crystal, space group, system, method, remark, result, experimental value
YAgZn, P-6m2, -, rSCAN, -, density of states within about 0.4 eV of the Fermi level 0.689 states/eV per atom, -
Sr-Ca-Pt-Cu compound SrCa3Pt6Cu2, "R3m, No. 160", -, r2SCAN+SOC, -, calculated band gap 0.00 eV, -
B4As3P, "P-43m, No. 215", -, GGA-PBEsol, doubtful, static dielectric constant 9.9, -
ZnGa2Se2S2, "C2, No. 5", -, DFT-LDA, -, mean electron effective mass 0.15 electron masses, -
potassium metaniobate, "R-3, No. 148", -, optB86b-vdW, -, volume 15.1 Å³ per atom, KNbO3 (P4mm): volume 12.98 Å³/atom (diffraction)
SnS2, R-3m, -, rVV10, -, volume 24.0 Å³ per atom, -
Zr2S, P-3m1, -, AM05, -, density of states within about 0.2 eV of the Fermi level 0.463 states/eV per atom; mean Fermi velocity 3.272 10⁵ m/s, -
ScZrSnN, P-6m2, -, GGA-PBEsol, -, density of states within about 0.2 eV of the Fermi level 0.357 states/eV per atom; shear modulus (Hill average) 83.90 GPa; Young's modulus (Hill average) 208.2 GPa; elastic constant C11 237.9 GPa; elastic constant C12 68.43 GPa; elastic constant C13 88.38 GPa, -
CsRbLiRhBr6, "P3m1, No. 156", -, DD-r2SCANH+SOC, -, calculated band gap 4.45 eV, -
NaCuSe (sodium copper selenide), "Cmcm, No. 63", external pressure of 6 GPa, GGA-PBEsol, without LO-TO splitting, highest zone-center phonon frequency 331 cm⁻¹, -
RbS3Br, "R3m, No. 160", -, r²SCAN, -, volume 33.7 Å³ per atom, -
hydrogen, "I4/mmm, No. 139", external pressure of 1 GPa, HSE06+D3, doubtful: two programs disagree under rVV10, calculated smallest direct gap 10.78 eV, "H2 (solid, P63/mmc) at ambient pressure: band gap 15.0 eV (solid molecular hydrogen)"
Cs-Ag-Bi compound CsAg2Bi, "Pmmn, No. 59", -, PET-MAD-S 1.6 (machine-learned potential), -, elastic Debye temperature 115.0 K, -
LuPtGe3 (lutetium platinum germanide), "I4mm, No. 107", -, HSE, -, calculated band gap 0.00 eV, -
ZnTa3B8 (zinc tantalum boride), "P6/mmm, No. 191", -, HISS+SOC, -, calculated band gap 0.00 eV, -
Mg-Au-Ag compound Mg2AuAg, "P4/mmm, No. 123", -, HISS+SOC, -, density of states within about 0.2 eV of the Fermi level 0.245 states/eV per atom; mean Fermi velocity 12.79 10⁵ m/s, -
MgCdZn2S4, I-4, -, N12-SX, doubtful: it includes the strain energy of another functional's geometry, energy of mixing from CdZnS2 and MgZnS2 in the I-42d structure -0.108 meV/atom, -
Ba2ZnO3 (barium zinc oxide), "Immm, No. 71", -, MS-PBEl, -, formation energy -2.08 eV per atom, -
Zr2CSn, "R-3m, No. 166", -, r2SCAN+SOC, -, volume 18.2 Å³ per atom, -
HfZrTi2As2 (hafnium zirconium titanium arsenide), "I4mm, No. 107", -, rMS-RPBEl, -, formation energy -0.99 eV per atom, -
BaIn2O4 (barium indium oxide), "P6322, No. 182", -, HSE, -, calculated band gap 2.87 eV, "BaIn2O4 (monoclinic, P21/c): band gap 2.8 eV (powder, diffuse reflectance)"
Hg4STe2Se, "Cm, No. 8", -, r²SCAN, -, highest zone-centre vibration of the computed cell 214.2 cm⁻¹; energy of mixing from Hg4SSe3 and Hg4STe3 in the Cm structure 4.883 meV/atom, -
InAl2P2Sb, Imm2, -, r²SCAN, -, formation energy -0.45 eV per atom, -
YInSc2B2N6, "Cm, No. 8", -, r²SCAN, -, volume 11.4 Å³ per atom, -